Simulation summary

LDA run on InAgO [Cmme] finished: density of states within about 0.4 eV of the Fermi level = 0.126 states/eV per atom
PBEsol run on AgInSnO₄ [Pmc2₁] finished: density of states within about 0.4 eV of the Fermi level = 0.042 states/eV per atom
LDA run on CoCuSb6 [Pmn21], +1.5% uniaxial strain along [010] finished: density of states within about 0.4 eV of the Fermi level = 0.507 states/eV per atom, energy relative to the unstrained cell = 1.109 meV/atom, uniaxial stress, positive in tension = 0.970 GPa
optB86b-vdW run on L10 PtV, in the PtMn lattice finished: density of states within about 0.4 eV of the Fermi level = 1.051 states/eV per atom
LDA run on ordered Ti₀.₅Zr₀.₅Se₂ [P-3m1] finished: density of states within about 0.4 eV of the Fermi level = 0.284 states/eV per atom
PBE+D3 run on ordered Si₃.₅Ge₁.₅C₂ [Cm] finished: density of states within about 0.4 eV of the Fermi level = 0.128 states/eV per atom
GFN1-xTB (tight binding) run on Mo6PbS8 [R-3] finished: density of states within about 0.4 eV of the Fermi level = 0.618 states/eV per atom
PBE+D3(BJ) run on W₃HfS₈ [P-6m2] finished: density of states within about 0.4 eV of the Fermi level = 0.106 states/eV per atom
PBE run on HfTaSi₈C₁₀ [Cm] finished: density of states within about 0.4 eV of the Fermi level = 0.153 states/eV per atom
revPBE run on WTa₃O₈ [Cmmm], biaxial ε∥ = +3%, (001) plane finished: density of states within about 0.4 eV of the Fermi level = 0.415 states/eV per atom
PBEsol run on Si8CGe7 [Amm2], +2% uniaxial strain along [100] finished: density of states within about 0.4 eV of the Fermi level = 0.087 states/eV per atom, energy relative to the unstrained cell = 3.055 meV/atom, uniaxial stress, positive in tension = 2.548 GPa
r2SCAN run on WGeSi [Ibam], uniaxial [010] strain of -2.4% finished: density of states within about 0.4 eV of the Fermi level = 0.161 states/eV per atom, energy relative to the unstrained cell = 11.88 meV/atom, uniaxial stress, positive in tension = -11.18 GPa
LDA run on Na₂V₃S₆Te [P-62m], [0001], [1-100] shear strain component = +2.25% finished: density of states within about 0.4 eV of the Fermi level = 0.388 states/eV per atom, energy relative to the unstrained cell = 0.299 meV/atom, shear stress = 0.231 GPa
SCAN run on HfNbIr2O8 [C2/m], +2% uniaxial strain along [001], other dimensions held finished: density of states within about 0.4 eV of the Fermi level = 0.277 states/eV per atom
PBEsol run on Ir₃NiSi₈ [Pmmm] finished: density of states within about 0.4 eV of the Fermi level = 0.277 states/eV per atom
vdW-DF-C09 run on TaNbW2S8 [P-6m2] finished: density of states within about 0.4 eV of the Fermi level = 0.343 states/eV per atom
r2SCAN run on ReFePt2 [Pmmm] (remark: not the ground state) finished: density of states within about 0.4 eV of the Fermi level = 0.827 states/eV per atom, largest spin moment on one atom = 3.145 μB
rev-vdW-DF2 run on Ga₈N₅As₃ [P3m1], in the Ga₈N₅P₃ lattice finished: density of states within about 0.4 eV of the Fermi level = 0.213 states/eV per atom
LDA run on Mn₂PtGa [Pmmm] finished: density of states within about 0.4 eV of the Fermi level = 0.897 states/eV per atom, largest spin moment on one atom = 2.758 μB
PBEsol run on CuMnSb [I-4m2] finished: density of states within about 0.4 eV of the Fermi level = 0.403 states/eV per atom, largest spin moment on one atom = 3.833 μB; vs experimental value: CuMnSb (cubic half-Heusler, F-43m): ordered moment = 3.9 μB (for Mn)
r2SCAN run on Cu₂NiTe₃ [P-6m2] (remark: doubtful) finished: density of states within about 0.4 eV of the Fermi level = 0.603 states/eV per atom, spin polarisation near the Fermi level = -25.53 %
LDA run on TeSeO₆ [P6/mmm] (remark: doubtful) finished: density of states within about 0.4 eV of the Fermi level = 0.254 states/eV per atom
r2SCAN run on In₅GaSb₆ [C2/m] (remark: doubtful) finished: density of states within about 0.4 eV of the Fermi level = 0.515 states/eV per atom
PBE run on HfZr2NbO8 [Pmm2], +2.4% biaxial strain in the (001) plane (remark: doubtful: the average over energy may be far from the value at the Fermi level itself, and can even change the other way) finished: density of states within about 0.4 eV of the Fermi level = 0.253 states/eV per atom
r2SCAN run on ordered Zr₀.₂₅Hf₀.₇₅Si₂ [Cm], in the ZrTi₃Si₈ lattice finished: density of states within about 0.4 eV of the Fermi level = 0.196 states/eV per atom
PBEsol run on Ta₅N₆ [P6₃/mcm], biaxial ε∥ = +2%, (0001) plane (remark: doubtful) finished: density of states within about 0.4 eV of the Fermi level = 0.285 states/eV per atom
GFN1-xTB (tight binding) run on GeC₁₁ [P-6m2] finished: density of states within about 0.4 eV of the Fermi level = 0.074 states/eV per atom
r2SCAN run on spinel copper(II) gallate [Fd-3m] finished: density of states within about 0.4 eV of the Fermi level = 0.422 states/eV per atom, spin polarisation near the Fermi level = -97.31 %, largest spin moment on one atom = 0.649 μB
PBEsol run on Cu9InSn2 [P2], on the lattice of Au9InSn2 finished: density of states within about 0.4 eV of the Fermi level = 0.367 states/eV per atom
PBE run on CrTi₂TaC₄ [Cmmm], uniaxial [001] strain of -1% finished: density of states within about 0.4 eV of the Fermi level = 0.310 states/eV per atom, largest spin moment on one atom = 1.488 μB, energy relative to the unstrained cell = 1.652 meV/atom, uniaxial stress, positive in tension = -4.799 GPa
PBEsol run on ordered Sn₀.₅Ge₀.₅Se₂ [P2₁/c] (remark: doubtful) finished: density of states within about 0.4 eV of the Fermi level = 0.232 states/eV per atom
TPSS run on Hf₃TiNb₂N₆ [C2/m] finished: density of states within about 0.4 eV of the Fermi level = 0.355 states/eV per atom